DFT results

formula; symmetry; observed; functional; remark; result
Ca4CrV3O12; P-1; -; r2SCAN; the magnetic order is undecided; "largest atomic magnetic moment 2.21 μB; magnetization 0.05 T; magnitude of the spin polarisation of the Fermi-level density of states 100 %; energetic preference for ferromagnetism over the lowest-lying alternative ordering -39 meV per magnetic atom"
hematite (iron(III) oxide); -; "ordered moment 5 μB (α, corundum, for Fe), saturation magnetisation 0.002513 T (hematite (α), approximate, variable; weak spontaneous magnetisation from spin canting and defects)"; r2SCAN; -; "largest atomic magnetic moment 3.70 μB; magnetization 0.00 T; energetic preference for ferromagnetism over the lowest-lying alternative ordering -398 meV per magnetic atom"
tetragonal CuMn₃N₄; I4/mmm, no. 139; -; r2SCAN; -; "largest atomic magnetic moment 3.22 μB; magnetization 0.00 T; magnitude of the spin polarisation of the Fermi-level density of states 0.00 %; energetic preference for ferromagnetism over the lowest-lying alternative ordering -85 meV per magnetic atom"
tetragonal SnW₂O₆; P4₂/mnm, no. 136; -; r2SCAN+U; -; "largest atomic magnetic moment 0.95 μB; magnetization 0.00 T; energetic preference for ferromagnetism over the lowest-lying alternative ordering -10 meV per magnetic atom"
monoclinic Ca₂CuTaO₆; P2₁/c, no. 14; -; r2SCAN+U; -; "largest atomic magnetic moment 1.02 μB; magnetization 0.00 T; energetic preference for ferromagnetism over the lowest-lying alternative ordering -40 meV per magnetic atom"
hexagonal GdCo₃Ni₂; P6/mmm, no. 191; -; r2SCAN; -; "largest atomic magnetic moment 7.21 μB; magnetization 0.20 T; magnitude of the spin polarisation of the Fermi-level density of states 74 %; energetic preference for ferromagnetism over the lowest-lying alternative ordering -45 meV per magnetic atom"
monoclinic Mn₂FeC; P2₁/c, no. 14; -; r2SCAN; -; "largest atomic magnetic moment 2.83 μB; magnetization 0.57 T; magnitude of the spin polarisation of the Fermi-level density of states 3 %; energetic preference for ferromagnetism over the lowest-lying alternative ordering -66 meV per magnetic atom"
rhombohedral TiCdAl₃₈Sb₄₀; R3m, no. 160; -; r2SCAN+rVV10; the magnetic order is undecided; "largest atomic magnetic moment 0.72 μB; magnetization 0.00 T; magnitude of the spin polarisation of the Fermi-level density of states 44 %; energetic preference for ferromagnetism over the lowest-lying alternative ordering 1 meV per magnetic atom"
alpha-chromium(III) oxide; -; ordered moment 2.76 μB (for Cr, extrapolated to 0 K); r2SCAN+U; -; "largest atomic magnetic moment 2.40 μB; magnetization 0.00 T; energetic preference for ferromagnetism over the lowest-lying alternative ordering -46 meV per magnetic atom"
rhombohedral Cu₆Cr₃RhMo₄O₂₄; R3̄, no. 148; -; r2SCANh; -; "largest atomic magnetic moment 2.36 μB; magnetization 0.09 T"
cubic Nb₆PtGe; Pm3̄, no. 200; -; r2SCAN; the magnetic order is undecided; "largest atomic magnetic moment 0.14 μB; magnetization 0.12 T; magnitude of the spin polarisation of the Fermi-level density of states 14 %; energetic preference for ferromagnetism over the lowest-lying alternative ordering 3 meV per magnetic atom"
cubic Ca₃InO; Pm3̄m, no. 221; -; r2SCAN; the magnetic order is undecided; "largest atomic magnetic moment 0.11 μB; magnetization 0.03 T; magnitude of the spin polarisation of the Fermi-level density of states 9 %"
Fe3Co2; R-3m; Co0.4Fe0.6 (alloy): saturation magnetisation 2.43 T (film, electrodeposited with boron reducer, annealed at 200 C); r2SCAN; -; "largest atomic magnetic moment 3.00 μB; magnetization 2.47 T; magnitude of the spin polarisation of the Fermi-level density of states 37 %; energetic preference for ferromagnetism over the lowest-lying alternative ordering 231 meV per magnetic atom"
Fe5SiB2; I4/mcm; saturation moment per atom 1.169 μB (tetragonal Cr5B3-type, powder, 10 K, M(H) magnetisation); r2SCAN; -; "largest atomic magnetic moment 2.57 μB; magnetization 1.66 T; magnitude of the spin polarisation of the Fermi-level density of states 38 %; energetic preference for ferromagnetism over the lowest-lying alternative ordering 32 meV per magnetic atom"
cubic FeCo₃Be₄; Im3̄m, no. 229; -; r2SCAN; -; "largest atomic magnetic moment 2.42 μB; magnetization 0.64 T; magnitude of the spin polarisation of the Fermi-level density of states 74 %; energetic preference for ferromagnetism over the lowest-lying alternative ordering 7 meV per magnetic atom"
trigonal Ni₁₁GaGe₆O₂₄; P3̄m1, no. 164; -; r2SCAN; the magnetic order is undecided; "largest atomic magnetic moment 1.64 μB; magnetization 0.59 T; magnitude of the spin polarisation of the Fermi-level density of states 91 %; energetic preference for ferromagnetism over the lowest-lying alternative ordering 1 meV per magnetic atom"